Simulation summary

Compound  Space group  System  Method  Remark  Result  experiment
Sr₂ZrSnO₆  P4/mbm  -  DFT-PBE  -  formation energy -2.75 eV per atom  -
Li2SiO3  Cmc21  (110) surface, 13.7 Å film  HSE06@PBE  -  conduction band minimum below the vacuum level 1.93 eV  -
(112̄0)-oriented InAl₂P₂As surface  P3m1  slab thickness = 10.0 Å  PBE0@PBE  -  ionisation energy 6.22 eV  -
SiAl₇  P4/mmm  silicon-site mercury (Hg(Si)), 1 of 8 replaced  PBE+D3(BJ)  -  N(E) within ~0.4 eV of E_F 0.408 states/eV per atom  -
Sn₃GeO₈  Immm  tin-site bismuth (Bi(Sn)) (site 2 of 2), 1 of 6 replaced  revPBE+D3(BJ)  doubtful  total spin magnetic moment of the cell 0.151 μB; largest atomic spin magnetic moment 0.028 μB  -
RbKSe₃  P1  selenium-site arsenic (As(Se)) (site 2 of 4), 1 of 18 replaced  DFT-PBEsol  -  lattice parameter a 6.582 Å; unit-cell parameter b 6.532 Å; unit-cell edge length c 7.617 Å; average distance from the impurity site to its closest neighbour 2.408 Å; ΔV/V (per-atom volumes) 1.296 %  -
WTeSe  Pm  sheet, 2-layer  PBE+D3(BJ)  doubtful  workfunction 4.48 eV  -
MgSbSe₃  R3̄  sheet, 2-layer  PBE+D3(BJ)  -  cleavage energy E_cl 0.37 J/m²  -
Al4AsP3  Pm-3m  -  DFT-PBEsol  -  volume per atom 16.5 Å^3/atom  -
CSi₃  R3m  -  DFT-PBEsol  -  volume per atom 14.4 Å^3/atom  -
Ga2CS  Cm  neutral C vacancy, under +3.6% of biaxial strain in the (10-10) plane (on the ordered crystal's own axes), 32-atom cell, from the pure elements  DFT-PBEsol  doubtful  ΔE_f 0.73 eV  -
(110)-oriented beta-nickel hydride surface  -  slab thickness = 21.1 Å  PW91  -  workfunction 4.52 eV  -
InGa5N6  P3m1  Si substituting for Ga (site 1 of 5), 1 in 15  DFT (LDA)  doubtful: it includes the strain energy of another functional's geometry  ΔE_sub -0.31 eV  -
Li₂MgTl  Fm3̄m  -  DFT-PBEsol  -  lattice parameter a 6.668 Å  a = 6.796 Å (diffraction)
(101̄0)-oriented CdMn₃Te₄ surface  P3̄m1  slab thickness = 7.3 Å  RPBE  not the ground state  calculated energy band gap 0.00 eV  -
titanium tribromide  -  sheet  DFT-PBEsol  doubtful  N(E) within ~0.4 eV of E_F 0.763 states/eV per atom; spin polarisation near the Fermi level 97.11 %  -
ZnAg3  P63/mmc  (0001) surface, 4.6 Å film  DFT (LDA)  doubtful  workfunction 4.79 eV  -
(111)-oriented Cu3Au-type PtNi₃ surface  -  slab thickness = 10.6 Å  DFT-r2SCAN  -  total magnetic moment per atom 0.78 Bohr magnetons per atom  -
Y₂PtZn  P4/mmm  neutral zinc vacancy defect (Vac(Zn)), supercell of 32 atoms  DFT-PBE  -  N(E) within ~0.4 eV of E_F 0.666 states/eV per atom  -
Li₂TaNbO₆  R3̄  -  SevenNet-l3i5 (machine-learned potential)  without LO-TO splitting  maximum zone-center phonon frequency (no LO-TO splitting) 863 1/cm  -
(001)-oriented orthorhombic Ti₃Sn surface  -  slab thickness = 7.0 Å  r2SCAN+rVV10  doubtful: it includes the strain energy of another functional's geometry  surface energy γ 1.98 J/m²  -
Mo2CSi  Pmn21  -  DFT-r2SCAN  -  lattice parameter a 3.010 Å; unit-cell parameter b 6.591 Å; unit-cell edge length c 5.205 Å; mass density 7.461 g/cc; mean nearest-neighbour distance 2.182 Å; minimum interatomic distance 2.036 Å  -
(112̄0)-oriented NiPt surface  P6̄m2  slab thickness = 8.0 Å  DFT-PBEsol  -  workfunction 5.14 eV  -
ZnSnPAs  Cc  (010) surface, 12.3 Å film  HSE03  -  calculated min. direct gap 1.216 eV  -
LaRu₂Si₂  I4/mmm  silicon-site nickel (Ni(Si)), 1 of 10 replaced  DFT-PBEsol  -  N(E) within ~0.4 eV of E_F 0.607 states/eV per atom  -
CoNi₃Si₈  Cmmm  nickel-site lithium (Li(Ni)) (site 1 of 2), 1 of 6 replaced  DFT-PBEsol  -  N(E) within ~0.4 eV of E_F 0.241 states/eV per atom  -
NiAl  -  (11-20) film, about 8 Å thick ({110} on the underlying cubic axes), with Ga for the outermost Al  rev-vdW-DF2  -  N(E) within ~0.2 eV of E_F 0.607 states/eV per atom  -
SnGeSi4O12  C2  -  DFT-PBE  -  m_e* 0.63 m_e  -
(100)-oriented body-centered tetragonal indium surface  -  slab thickness = 6.7 Å  DFT-r2SCAN  -  mean nearest-neighbour distance 3.194 Å; film thickness (nucleus to nucleus) 4.766 Å; minimum interatomic distance 3.194 Å  -
Ga₄AlP₃As₂  Cm  neutral antisite phosphorus on the arsenic sublattice (P(As)), 30-atom cell, chemical potentials of the pure elements  DFT (LDA)  doubtful: it includes the strain energy of another functional's geometry  ΔE_f -0.06 eV  -
Al₂Ga₂PSb₃  Amm2  -  PET-OMAD-S (machine-learned potential)  -  polycrystalline longitudinal elastic wave velocity v_l 4.509 km s⁻¹; v_t (polycrystal) 2.490 km s⁻¹; θ_D from the mean sound velocity 277.1 K  -
BiSbSeTe₂  Pm  -  r2SCAN+D3(BJ)  -  m_h* (harmonic average over directions) 0.075 m_e  -